PET-OMat-S (machine-learned potential) gives Mg<sub>2</sub>N<sub>2</sub>Sr (space group P-3m1) a V/N of 15 A^3/atom.
SevenNet-l3i5 (machine-learned potential) gives Ni<sub>2</sub>ScV (space group P4/mmm) a V/N of 14 A^3/atom.
PET-OMat-S (machine-learned potential) predicts that Na<sub>2</sub>O<sub>4</sub>W (space group Cmcm) has a V/N of 16 A^3/atom. As measured, Na2O4W (Fd-3m) has a volume of 13.59 Å³/atom (298 K, diffraction).
PBEsol predicts that 413 MAX phase AlN<sub>3</sub>Ti<sub>4</sub> has a V/N of 11 A^3/atom. Experimentally, it has a volume of 11.33 Å³/atom (diffraction).
SevenNet-l3i5 (machine-learned potential) predicts that marcasite FeS<sub>2</sub> has a V/N of 14 A^3/atom. Measurements on FeS2 (Pnnm) find a volume of 13.61 Å³/atom (diffraction).
PET-MAD-S 1.6+D3(BJ) (machine-learned potential) gives WSSe (space group P3m1) (-0.75% uniaxial strain along [11-20]) a V/N of 19 A^3/atom.
r2SCAN gives NaPb (space group Pm-3m) a V/N of 27 A^3/atom. When NaPb (I41/acd) is measured, the volume is 31.04 Å³/atom (diffraction).
EAM (force field) gives Fe2CoNi (space group P4/mmm) (+1% biaxial strain in the (001) plane) a V/N of 11 A^3/atom.
PET-OMat-S (machine-learned potential) predicts that CoFe<sub>7</sub> (space group Cmmm) has a V/N of 11 A^3/atom.
PBE gives LuO<sub>8</sub>ScTa<sub>2</sub> (space group P2) a V/N of 12 A^3/atom.
PBE gives F<sub>8</sub>PdPt (space group C2) (-0.5% axial strain in the [100] direction) a V/N of 14 A^3/atom.
PBEsol predicts that cubic CrN (remark: not the ground state) has a V/N of 8 A^3/atom. In experiments on it, the volume is 8.92 Å³/atom (diffraction).